{"compound": "Y₂AlN₃", "space_group": "P3̄m1, No. 164", "system": "at p = 8 GPa", "method": "LDA", "theoretical band gap E_g [eV]": 0.16}
{"compound": "Mo₃Al₅", "space_group": "Pmmm, No. 47", "method": "PBE", "theoretical band gap E_g [eV]": 0.00}
{"compound": "Sc₂In₃AlN₆", "space_group": "Pm, No. 6", "system": "-2% uniaxial deformation along [100]", "method": "HSE06", "theoretical band gap E_g [eV]": 2.86}
{"compound": "FeSi-type OsSi", "space_group": "P2₁3, No. 198", "expt.": "band gap = 0.34 eV (direct)", "method": "HSE06", "theoretical band gap E_g [eV]": 1.16}
{"compound": "Pb3ZrTi2O9", "space_group": "Cmmm", "method": "mBJ", "theoretical band gap E_g [eV]": 2.80}
{"compound": "AlI₃", "system": "sheet", "method": "HSE06+D3(BJ)", "theoretical band gap E_g [eV]": 3.32}
{"compound": "Al₅C₃As", "space_group": "P6₃mc, No. 186", "method": "PBEsol", "theoretical band gap E_g [eV]": 0.00}
{"compound": "Mo₃S₄Te₂", "system": "sheet, uniaxial ε = -1.6% along the shortest lattice translation", "method": "PBE0@PBE", "theoretical band gap E_g [eV]": 2.73}
{"compound": "ZnC₂Se₂", "space_group": "Pc, No. 7", "system": "under biaxial strain of -2.4% in the (010) plane", "method": "PBE+SOC", "theoretical band gap E_g [eV]": 0.00}
{"compound": "YTaO₄", "space_group": "Cmmm, No. 65", "expt.": "YTaO4 (P2/c): band gap = 5.1 eV (powder, absorption edge and luminescence excitation)", "method": "PBEsol", "theoretical band gap E_g [eV]": 2.68}
{"compound": "ScNbSi₂", "space_group": "Amm2, No. 38", "method": "PBE", "theoretical band gap E_g [eV]": 0.00}
{"compound": "SbNbCl₈", "space_group": "Cmmm, No. 65", "method": "PBE0@PBE", "theoretical band gap E_g [eV]": 2.54}
{"compound": "Pb3F5I", "space_group": "Cmc21", "system": "at 4.5 GPa", "method": "WC", "theoretical band gap E_g [eV]": 3.16}
{"compound": "KNbO₃", "space_group": "Amm2, No. 38", "system": "starting from the Pm structure", "method": "WC", "theoretical band gap E_g [eV]": 2.15}
{"compound": "ordered Mg₀.₇₅Cd₀.₂₅O", "space_group": "Pm3̄m, No. 221", "system": "under biaxial strain of -0.5% in the (111) plane", "method": "HSE06", "remark": "doubtful: the step to a band edge, which was taken from another method's bands, may not hold here", "theoretical band gap E_g [eV]": 2.65}
{"compound": "Ti2MoIr", "space_group": "Fm-3m", "system": "on the lattice of Ti2MoAl", "method": "SCAN", "theoretical band gap E_g [eV]": 0.00}